DFT-PBEsol predicts that In7P5As2 [R3m] (-2.4% uniaxial strain along [0001]) has a lattice constant a of 4.224 Å, a lattice constant c of 70.28 Å, a density of 5.084 g/cm³, a mean distance to the nearest neighbour of 2.542 Å, a shortest distance from P to its first shell of neighbours of 2.521 Å and a longest distance from P to its first shell of neighbours of 2.557 Å.
WC predicts that MnTe₂Zn [#166] has a theoretical band gap of 0.00 eV. Experiment gives MnTe2Zn (alloy, F-43m) an optical gap of 2.0 eV (UV-vis-NIR absorption edge).